Computed values

[r²SCAN] SbAs [R3m]: volume = 26.7 Å³/atom; vs lab value: SbAs (R-3m): volume 25.35 Å³/atom (diffraction)
[r2SCAN+rVV10] Heusler Ni2VGa: E_coh = 4.76 eV atom⁻¹
[GGA-PBE] pyrochlore Y2Ti2O7: unit cell dimension a = 10.157 Å; vs lab value: a = 10.099 Å (293 K, diffraction)
[LDA] Pb5Ge3O11 [P3]: C33 = 100 GPa, C44 = 21.1 GPa, C66 = 21.6 GPa; vs lab value: C33 93 GPa (298 K, ultrasonic pulse superposition), C44 22.4 GPa (298 K, ultrasonic pulse superposition), C66 21.3 GPa (298 K, ultrasonic pulse superposition)
[SCAN] MnSiO3 [P21/c]: unit cell dimension a = 9.511 Å, unit cell dimension b = 9.284 Å, c-axis lattice parameter = 5.325 Å, lattice angle β = 102.44 °
[PBE0] BiMn2O5 [Pbam]: formation energy from the elements = -1.63 eV atom⁻¹
[HSE06+D3] layered LiCoO2 [R-3m]: unit cell dimension a = 2.774 Å, c-axis lattice parameter = 13.759 Å; vs lab value: a = 2.816, c = 14.016 Å (powder, cathode from discharged cell, before storage, X-ray diffraction)
[PBE+D3] Na2Ti2As2O [I4/mmm]: μ_spin(Ti) = 0.30 μ_B
[G₀W₀@r2SCAN, plus r2SCAN's shift by spin-orbit coupling] MgIn2S4 [Imma], r²SCAN-relaxed geometry: calculated Eg (direct) = 2.29 eV
[revPBE+D3] Ba2SmInSe5 [Cmc2_1]: volume = 29.3 Å³/atom; vs lab value: volume 29.67 Å³/atom (153 K, diffraction)
[HSE] Y3Fe5O12 [Ia-3d]: compression modulus = 164 GPa; vs lab value: bulk modulus 163.1 GPa (garnet, single crystal, 298 K, from single-crystal stiffnesses)
[optB86b-vdW] Mg2Si [Fm-3m]: C33 = 117 GPa, C44 = 46.1 GPa, C66 = 46.1 GPa; vs lab value: C44 46.4 GPa (single crystal, 298 K, adiabatic)